Simulation summary

compound	symmetry	method	estimated Stokes shift of Eu²⁺ [eV]	estimated width of Eu²⁺'s emission band at 300 K [meV]
monoclinic Sr3PO4N	Cc, No. 9	an estimate of Eu²⁺'s light (r²SCAN+U ΔSCF and a learned potential's force constants)	0.28	217
monoclinic AlSrF5	C2/c, No. 15	an estimate of Eu²⁺'s light (r²SCAN+U ΔSCF and a learned potential's force constants)	0.12	139